Simulation summary

* MgZn2S2Te (P3m1): DFT-PBE E_form -0.85 eV/atom
* TiAlRu2 (P4/mmm): DFT-PBEsol E_form -0.73 eV/atom
* HfScCo4Si4 (Cmmm): DFT (LDA) E_form -0.87 eV/atom
* WTi3 (P4/mmm): MACE-MPA-0 (machine-learned potential) E_form 0.05 eV/atom
* rock-salt LaS (Fm-3m): DFT-r2SCAN E_form -2.46 eV/atom; vs experiment: formation enthalpy = -455 kJ/mol, or -2.36 eV/atom (298 K, thermochemical tables)
* TiNbC2 (P-3m1): DFT-PBEsol E_form -0.37 eV/atom
* YScGaN3 (P3m1): PET-OMat-S+D3(BJ) (machine-learned potential) E_form -1.34 eV/atom
* Ti2CN (R3m): BLYP E_form -1.01 eV/atom
* Y3ZrB8 (P6/mmm): DFT-PBEsol E_form -0.73 eV/atom
* B2 AlIr (Pm-3m): DFT (LDA) E_form -0.92 eV/atom; vs experiment: formation enthalpy = -185.5 kJ/mol, or -0.9613 eV/atom (powder, direct synthesis calorimetry)
* LiAg7 (Fm-3m): MACE-MPA-0 (machine-learned potential) E_form -0.07 eV/atom
* Hf2ZrC2N (P-3m1): DFT-PBEsol E_form -1.33 eV/atom